Computed values

* monoclinic Cr₃Se₄, ε_[010] = -0.8%, uniaxial: DFT-PBE lattice constant a 13.35 Å, lattice constant b 3.644 Å, lattice constant c 6.446 Å, density 5.617 g/cm³, mean distance to the nearest neighbour 2.546 Å, shortest distance from Se to its first shell of neighbours 2.500 Å; vs experiment: Cr3Se4 (C2/m): b = 3.607 Å (diffraction, on the paper's own axes); unstrained Cr3Se4 (monoclinic, NiAs-related, C2/m): density 5.818 g/cm³ (X-ray density, X-ray diffraction)
* Li₄Au₂GaPb [R3m], under biaxial strain of -3% in the (101̄0) plane: DFT-PBE volume 17 Å³ per atom
* La₂RuAlO₆ [I4/m], under biaxial strain of -0.75% in the (001) plane: DFT-PBE magnetic moment 0.1 μB per atom
* C14 ScFe2 [P63/mmc], spins ferromagnetic: DFT-r2SCAN density of states within about 0.4 eV of the Fermi level 0.561 states/eV per atom, spin polarisation near the Fermi level -15.50 %, largest spin moment on one atom 2.290 μB
* ScCdInO₄ [R3m]: DFT (LDA) theoretical smallest direct gap 1.222 eV
* Pb₂SnHfO₆ [R3m], ε_[112̄0] = -3%, uniaxial: DFT-PBE volume 14 Å³ per atom
* WRuIrCo [Pmmm]: optB88-vdW theoretical band gap 0.0 eV
* CdZn₃O₄ [R3m], fixed MgZn₃O₄ cell: DFT-PBEsol (remark: doubtful: the gap is so narrow that the bands may be crossed or inverted) theoretical smallest direct gap 0.054 eV; vs experiment: CdZn3O4 (alloy, P63mc): band gap 2.46 eV (film, near-band-edge luminescence)
* NaLi₇O₄ [Cm]: DFT-PBEsol theoretical smallest direct gap 4.261 eV
* NbSi3C2Ge2 [Amm2], at 10 GPa: MS2 density of states within about 0.2 eV of the Fermi level 0.290 states/eV per atom
* Ga₃Al₃N₄As₂ [Pmm2], ε_[010] = +2%, uniaxial: MS2 density of states within about 0.4 eV of the Fermi level 0.091 states/eV per atom
* Ba₂ZrSnO₆ [P4/mmm], +1% (001) biaxial strain, out-of-plane dimension fixed: rSCAN hole mass (harmonic mean over directions) 1.276 m_e
* NaAgHgO2 [I4mm]: MACE-MPA-0 (machine-learned potential) volume 16 Å³ per atom
* TaNbW₂ [P2/m]: SevenNet-0 (machine-learned potential) volume 17 Å³ per atom
* In₃As₂Sb [Imm2]: MACE-MPA-0 (machine-learned potential) bulk modulus 46 GPa
* AgCu₇O₄ [P2/m], under biaxial strain of +1.5% in the (010) plane: DFT-PBEsol volume 13 Å³ per atom